Computed values

At the r2SCAN+rVV10 level, Heusler Mn<sub>2</sub>VGa shows a spin moment of Mn of 3.33 μB and a spin moment of V of 1.96 μB. Measurements on Mn2VGa (Fm-3m) find an ordered moment of -1.28 μB (for Mn, 295 K, neutron diffraction at room temperature) and an ordered moment of 0.7 μB (for V, with roughly 8% anti-site disorder, at 6 K, by neutron diffraction).